K2TeCl4I2 (I4/mmm, no. 139) was studied in LAK, where its volume equals 34.2 Å³ per atom. Sn3Si3C4Ge2 (Cm, no. 8) (under biaxial strain of -0.8% in the (001) plane) was studied in r²SCAN, where its volume equals 16.3 Å³ per atom. Measurements on unstrained Li2AuSb (F-43m) find a volume of 16.71 Å³/atom (diffraction). Li2AuSb (F-43m, no. 216) ([110] axis strained uniaxially by +1.5%) was studied in LDA, where its volume equals 17.0 Å³ per atom. SrCu2O2 (I41/amd, no. 141) (under biaxial strain of -1% in the (100) plane) was studied in rigid-ion Morse (force field), where its volume equals 13.5 Å³ per atom. Within r²SCAN+D3(BJ), KOsOCl4 (C2/m) (+0.8% uniaxial strain along [010]) is found to have a volume of 22.1 Å³ per atom. Within GGA-PBEsol, PtPdGeSi (Pm, no. 6) ([001] axis strained uniaxially by -2%) is found to have a volume of 15.3 Å³ per atom. Within HSE, BaSr2Bi2O6 (I4/mmm, no. 139) is found to have a volume of 18.3 Å³ per atom. Within r²SCAN, Co4Ga (I4/m, no. 87) (under biaxial strain of -2.4% in the (001) plane) (remark: doubtful) is found to have a volume of 11.2 Å³ per atom. Within HSE, La6InGe2 (P-62m, no. 189) is found to have a volume of 31.1 Å³ per atom. Sr2Co2CP2 (C2/m, no. 12) was studied in PET-OMat-S (machine-learned potential), where its volume equals 17.7 Å³ per atom. Within PET-OMat-S (machine-learned potential), GaAl4N2Sb3 (R3m, no. 160) is found to have a volume of 21.2 Å³ per atom. Within MACE-MPA-0 (machine-learned potential), Cs2NaCoC6N6 (Fm-3m) (+3.6% biaxial strain in the (001) plane) is found to have a volume of 22.1 Å³ per atom. La3LuRu4Sn2 (Amm2) was studied in GGA-PBEsol, where its volume equals 21.8 Å³ per atom. BaPdS3 (P63/mmc) was studied in MACE-MPA-0 (machine-learned potential), where its volume equals 23.0 Å³ per atom. Ag4TeO4S (P213) (at 20 GPa) was studied in PET-OMat-S (machine-learned potential), where its volume equals 13.8 Å³ per atom. In experiments on SiC (R3m), the volume is 10.35 Å³/atom (diffraction). SiC (P3m1) was studied in r²SCAN, where its volume equals 10.3 Å³ per atom. Within PET-OMAD-S (machine-learned potential), La2AsBi (P4/mmm) is found to have a volume of 32.4 Å³ per atom. epsilon1-copper germanide was studied in mBEEF, where its volume equals 12.3 Å³ per atom. In experiments on ZnIn2Se4 (I-4), the volume is 26.60 Å³/atom (diffraction). Within LDA, zinc indium selenide (ZnIn2Se4) (P-42m, no. 111) is found to have a volume of 25.6 Å³ per atom. Within GGA-PBEsol, CaEu2Al6Ge6 (P-31m, no. 162) (under biaxial strain of -3% in the (0001) plane) is found to have a volume of 20.5 Å³ per atom. Within HSE, gallium vanadate (GaVO4) (Cmcm, no. 63) ([100] axis strained uniaxially by -1.5%) is found to have a volume of 11.5 Å³ per atom. Within PET-MAD-S 1.6+D3(BJ) (machine-learned potential), In5Ga3Se7S (P3m1) is found to have a volume of 27.1 Å³ per atom. In2Ga3AlAs6 (C222) (+1.5% biaxial strain in the (001) plane) was studied in GGA-PBEsol, where its volume equals 24.8 Å³ per atom. Within GGA-PBEsol, MnPdSb4 (P2/m) (spins parallel) is found to have a volume of 21.4 Å³ per atom. Within GGA-PBEsol, Sc3VIr4 (R-3m, no. 166) is found to have a volume of 15.6 Å³ per atom. Ta2Au2C (R-3m, no. 166) was studied in SevenNet-l3i5 (machine-learned potential), where its volume equals 15.8 Å³ per atom. Pd3Co2In2 (C2/m, no. 12) was studied in PET-OMat-S (machine-learned potential), where its volume equals 15.6 Å³ per atom. Within r²SCAN, Y4BiSb3 (Cmmm, no. 65) (P = 4 GPa) is found to have a volume of 28.7 Å³ per atom. V3InN (Pm-3m, no. 221) was studied in r²SCAN, where its volume equals 12.9 Å³ per atom. Within GGA-PBEsol, CdTlSbS (R3m, no. 160) is found to have a volume of 30.8 Å³ per atom. GeSb2SeTe3 (Pm, no. 6) (under biaxial strain of -2% in the (001) plane) was studied in rev-vdW-DF2, where its volume equals 29.4 Å³ per atom. SnHgZn2S4 (I-42m, no. 121) (under biaxial strain of -2% in the (001) plane) was studied in PET-MAD-S 1.6 (machine-learned potential), where its volume equals 23.8 Å³ per atom.